DFT results

Calculations on Au1 F6 Ni1 (R-3, no. 148) with r2SCAN+U yield a volume of 12.5 Å³/atom. With DFT (r2SCAN), we obtain for BTO (C2, no. 5) a volume of 13.6 Å³/atom. Experiment gives BaTiO3 (R3m) a volume of 12.84 Å³/atom (diffraction). With r2SCAN+U, we obtain for Ca2 Fe1 O6 Ta1 (R3, no. 146) a volume of 11.9 Å³/atom. Calculations on Al6 Li4 O9 (P3m1, no. 156) (nonmagnetic calculation) with DFT (r2SCAN) yield a volume of 8.7 Å³/atom. With DFT (r2SCAN), we obtain for Li5CuS3 (I-4m2) a volume of 14.9 Å³/atom. Calculations on C1 Hf1 S1 (P-3m1, no. 164) with r2SCAN+rVV10 yield a volume of 17.1 Å³/atom. With r2SCAN+U, we obtain for Co5 H2 O8 (P2/m, no. 10) a volume of 8.5 Å³/atom. With r2SCAN+rVV10, we obtain for Br1 La1 Se1 (P2_1/c, no. 14) a volume of 32.1 Å³/atom.